{"compound": "GeBiSbTe4", "system": "freestanding sheet, under an in-plane biaxial strain of +1.2%", "method": "HSE", "calculated smallest direct gap [eV]": 0.731, "energy relative to the unstrained cell [meV/atom]": 1.981, "mean in-plane stress, positive in tension [N/m]": 1.264}
{"compound": "Cd3ZnHg2O6", "space_group": "No. 15", "method": "GGA-PBEsol", "energy relative to the C2/m order with 67% unlike pairs [meV/atom]": 1.099}
{"compound": "CoAgCu2Al6", "space_group": "No. 156", "method": "r²SCAN+rVV10", "density of states within about 0.2 eV of the Fermi level [states/eV per atom]": 0.175}
{"compound": "SrPtGa2Sn", "space_group": "No. 107", "system": "pressurized to 10 GPa", "method": "MS0", "density of states within about 0.2 eV of the Fermi level [states/eV per atom]": 0.351}
{"compound": "ZnSb2O6", "space_group": "No. 162", "method": "HSE", "calculated band gap [eV]": 3.25, "experiment": "ZnSb2O6 (P42/mnm): optical gap 3.38 eV (the weak onset of a forbidden direct transition, at an unstated temperature, from a Tauc plot, on a single crystal)"}
{"compound": "VCuSn2", "space_group": "No. 123", "method": "LDA (VWN)", "remark": "not the ground state; doubtful", "density of states within about 0.2 eV of the Fermi level [states/eV per atom]": 0.887, "mean Fermi velocity [10⁵ m/s]": 3.790}
{"compound": "C9H5F3MoO3", "space_group": "P1", "method": "optB86b-vdW", "remark": "doubtful", "mean electron mass [m_e]": 8.56}
{"compound": "ordered In0.4Ga0.6P0.8As0.2", "space_group": "No. 8", "system": "-2% strain applied along the [100] axis", "method": "HSE", "lattice constant a [Å]": 13.03, "lattice constant b [Å]": 4.009, "lattice constant c [Å]": 9.835, "density [g/cm³]": 4.693, "mean distance to the nearest neighbour [Å]": 2.400, "shortest distance from Ga to its first shell of neighbours [Å]": 2.356}
{"compound": "Pd3TeSe5", "space_group": "No. 146", "method": "rev-vdW-DF2", "volume [Å³/atom]": 20.7}
{"compound": "NiCo4Ge2", "space_group": "No. 166", "system": "(0001) plane strained biaxially by -1.5%", "method": "r²SCAN", "remark": "doubtful", "energy relative to the unstrained cell [meV/atom]": 7.103, "mean in-plane stress, positive in tension [GPa]": -6.467}
{"compound": "MgCdZnSnS4", "space_group": "No. 82", "method": "CAM-B3LYP", "calculated band gap [eV]": 4.23}
{"compound": "Cs2N3Cl", "space_group": "No. 127", "method": "SevenNet-0 (machine-learned potential)", "elastic constant C44 [GPa]": 3.05, "Poisson's ratio (Hill average)": 0.307, "longitudinal speed of sound in a polycrystal [km/s]": 2.514, "transverse speed of sound in a polycrystal [km/s]": 1.325, "elastic Debye temperature [K]": 145.4}
{"compound": "MnCo2Sn", "space_group": "No. 225", "system": "(111) plane strained biaxially by +0.5%", "method": "GGA-PBEsol", "lattice constant a [Å]": 5.914, "density [g/cm³]": 9.360, "mean distance to the nearest neighbour [Å]": 2.545, "shortest distance from Co to its first shell of neighbours [Å]": 2.543, "longest distance from Co to its first shell of neighbours [Å]": 2.567, "strain normal to the (111) plane [%]": -0.305, "experiment": "unstrained MnCo2Sn (L2_1 full Heusler, Fm-3m): a = 6 Å"}
{"compound": "CaZrSeO6", "space_group": "No. 149", "method": "PET-OMat-S (machine-learned potential)", "elastic constant C44 [GPa]": 34.38, "Poisson's ratio (Hill average)": 0.294, "longitudinal speed of sound in a polycrystal [km/s]": 6.100, "transverse speed of sound in a polycrystal [km/s]": 3.297, "elastic Debye temperature [K]": 462.0}
{"compound": "C18H4Cl4As4S4", "space_group": "No. 2", "system": "pressurized to 1 GPa", "method": "SCAN+rVV10", "calculated smallest direct gap [eV]": 1.046}
{"compound": "TiPtAg2", "space_group": "No. 11", "method": "HSE", "remark": "doubtful: it includes the strain energy of another functional's geometry", "energy of formation [eV/atom]": -0.35}